Q: What does DFT (LDA) give for SnSi₁₁ (R3, #146)?
A: The calculated widest gap near the Fermi level is 0.245 eV and the calculated gap between filled and empty levels is 0.245 eV.

Q: What does r2SCAN+D3(BJ) give for Mg₃I₅Cl (P31m, #157) (remark: doubtful)?
A: The hole mass (harmonic mean over directions) is 0.706 m_e.

Q: What does DFT-PBEsol give for Heusler InCu₂Sc(110) surface (t_film = 9.1 Å) (remark: doubtful: it includes the strain energy of another functional's geometry)?
A: The surface energy is 1.5 J/m².

Q: What does DFT-PBEsol give for NiTiGe₂(100) surface (Pmn2₁, #31) (t_film = 3.9 Å)?
A: The mean distance to the nearest neighbour is 2.433 Å, the distance between the film's outermost nuclei is 2.804 Å and the shortest distance between two atoms is 2.397 Å.

Q: What does RPBE give for PtVSi(110) surface (F4̄3m, #216) (t_film = 8.2 Å)?
A: The density of states within about 0.2 eV of the Fermi level is 0.704 states/eV per atom, the spin polarisation near the Fermi level is 36.52 % and the largest spin moment on one atom is 2.234 μB.

Task: estimate the BLYP+D3 result for a neutral Al vacancy (site 1 of 3) in Zn2InAl3O8 (P1) (28-atom cell).
Answer: net spin moment of the cell 3 μB and largest spin moment on one atom 0.556 μB

Task: estimate the DFT (LDA) result for TaTiSi₄(110) surface (F222, #22) (t_film = 8.2 Å).
Answer: density of states within about 0.2 eV of the Fermi level 0.534 states/eV per atom

Task: estimate the DFT-PBEsol result for V_Si⁰ in ordered Ge₀.₅Si₀.₅O₂ (P4̄2₁m, #113) (periodic cell with 24 atoms) (remark: doubtful: the moment doesn't fit the electron count, so bands are partly filled on this k-mesh).
Answer: net spin moment of the cell 3.654 μB and largest spin moment on one atom 0.484 μB

Task: estimate the DFT-PBE result for the (001) surface of Ni2GeSi (P21) (4.7 Å film).
Answer: surface energy 0.6 J/m²

Q: What does DFT-r2SCAN give for PbB2C2 (I4/mcm) (remark: doubtful: it includes the strain energy of another functional's geometry)?
A: The formation energy is 0.3 eV per atom.

Q: What does LAK give for N_O (next to 1 Ga and 2 Sc) in GaScO₃ (C2/m, #12) (16.7% N substitution)?
A: The net spin moment of the cell is 1 μB and the largest spin moment on one atom is 0.587 μB.

Task: estimate the rev-vdW-DF2 result for a 2D slab of Cr₃InO₄Cl₄ (Fmm2, #42) (layer number N = 1).
Answer: formation energy -1.6 eV per atom

Q: What does DFT (LDA) give for a neutral Ga vacancy (site 4 of 5) in Ga5Al2As7 (Cm) (42-atom cell, from the pure elements) (remark: doubtful: it includes the strain energy of another functional's geometry)?
A: The formation energy is 3.5 eV.

Q: What does DFT-PBEsol give for MnP-type NiSi (Pnma)?
A: The volume is 12 Å³ per atom.
As measured, it has a volume of 12.10 Å³/atom (diffraction).

Task: estimate the DFT (LDA) result for P substituting for Se (next to 3 Mo) in WMo3S6Se2 (P3m1) (16.7% P) (remark: doubtful).
Answer: net spin moment of the cell 0.305 μB and largest spin moment on one atom 0.040 μB

Task: estimate the DFT-r2SCAN result for V_Ba⁰ in NiRuBaAs₂ (I4̄m2, #119) (periodic cell with 25 atoms).
Answer: mean outward shift of the defect site's first shell of neighbours 0.010 Å and largest shift of a host atom 0.207 Å

Task: estimate the WC result for the (100) surface of TiPdSi2 (Pmn21) (7.8 Å film).
Answer: work function 4.5 eV

Task: estimate the rev-vdW-DF2 result for N_O (6-fold site) in Mg₂H₂O₃ (P3̄m1, #164) (substitution level 1/12).
Answer: net spin moment of the cell 1 μB and largest spin moment on one atom 0.535 μB

Q: What does rSCAN give for the (001) surface of Ga (Cmce) (11.6 Å film) (remark: doubtful: it includes the strain energy of another functional's geometry)?
A: The surface energy is 0.7 J/m².
As measured, Ga (Cmce) has a mean surface energy of 0.77 J/m² (293 K).

Q: What does revTPSS give for Si_B in CaB₂PtO₆ (R3̄, #148) (25% Si substitution) (remark: doubtful: the moment doesn't fit the electron count, so bands are partly filled on this k-mesh)?
A: The calculated widest gap near the Fermi level is 2.139 eV and the calculated gap between filled and empty levels is 0.000 eV.

Q: What does PBE+D3(BJ) give for ilmenite-type zinc metastannate (R3̄, #148)?
A: The volume is 12 Å³ per atom.

Q: What does DFT-PBE give for the (110) surface of CoPtNiAl3 (C2/m) (14.6 Å film)?
A: The work function is 4.5 eV.

Task: estimate the DFT-PBEsol result for Pt₅CoFe₄(110) surface (P4/mmm, #123) (t_film = 7.6 Å).
Answer: surface energy 2.6 J/m²

Task: estimate the DFT-PBEsol result for the (11-20) surface of CoCu (P-6m2) (7.4 Å film).
Answer: surface energy 2.3 J/m²

Task: estimate the DFT-PBE result for a (110) film of W (about 13 Å thick, with Ag for the outermost W).
Answer: work function 4.5 eV

Q: What does DFT (LDA) give for Zn₂CdSe₃(112̄0) surface (P3m1, #156) (t_film = 6.1 Å)?
A: The mean distance to the nearest neighbour is 2.399 Å, the distance between the film's outermost nuclei is 4.641 Å and the shortest distance between two atoms is 2.348 Å.

Task: estimate the r2SCAN+rVV10 result for a sheet of GaS (R-3m) (3 layers).
Answer: ionization energy 6.0 eV
In experiments on GaS (P63/mmc), the ionisation energy is 6.5 eV.

Q: What does LAK give for alpha-NaFeO2-type potassium bismuth sulfide(112̄0) surface (t_film = 10.2 Å) (remark: doubtful: it includes the strain energy of another functional's geometry)?
A: The surface energy is 0.5 J/m².

Q: What does DFT-PBEsol give for the (001) face of lautite (CuAsS) (t_film = 10.9 Å)?
A: The density of states within about 0.2 eV of the Fermi level is 0.427 states/eV per atom.

Task: estimate the PBE+D4 result for a 2D slab of HAlO₂.
Answer: electron affinity 0.7 eV

Task: estimate the r2SCAN+D3(BJ) result for a 2D slab of MoW₂S₄Se₂ (Cm, #8) (layer number N = 1).
Answer: cleavage energy 0.4 J/m²

Q: What does DFT-PBEsol give for Si2CGe (Pmn21)?
A: The lattice constant a is 3.378 Å, the lattice constant b is 7.177 Å, the lattice constant c is 4.876 Å, the density is 3.956 g/cm³, the mean distance to the nearest neighbour is 2.020 Å and the shortest distance between two atoms is 1.912 Å.